kesterite-type ZnCu<sub>2</sub>GeS<sub>4</sub>, substitutional Cd impurity at the Ge site, 1 in every 4 substituted
functional: hybrid DFT (HSE06)
theoretical largest energy gap near the Fermi level: 1.467 eV
theoretical ε(lowest unoccupied) − ε(highest occupied): 0.000 eV
measured: undoped ZnCu2GeS4 (I-4): band gap 2.25 eV (single crystal, spectroscopic ellipsometry at room temperature)

KGeTaS<sub>5</sub> (space group P-1, triclinic), substitutional Hf impurity at the Ta site, 1 in every 6 substituted
functional: hybrid DFT (HSE06)
theoretical largest energy gap near the Fermi level: 1.845 eV
theoretical ε(lowest unoccupied) − ε(highest occupied): 0.000 eV

Zr<sub>3</sub>N<sub>4</sub> (space group R-3m, rhombohedral)
functional: DD-RSH-CAM
theoretical largest energy gap near the Fermi level: 1.948 eV
theoretical ε(lowest unoccupied) − ε(highest occupied): 1.948 eV
measured: Zr3N4 (phase not stated): band gap 2.2 eV (approximate value)

scheelite-type VScO<sub>4</sub>, substitutional As impurity at the vanadium site, 1 in every 8 substituted
functional: hybrid DFT (HSE06)
theoretical largest energy gap near the Fermi level: 4.112 eV
theoretical ε(lowest unoccupied) − ε(highest occupied): 4.112 eV
measured: undoped VScO4 (I41/amd): optical gap 3.49 eV (77 K, lowest band of the luminescence excitation spectrum)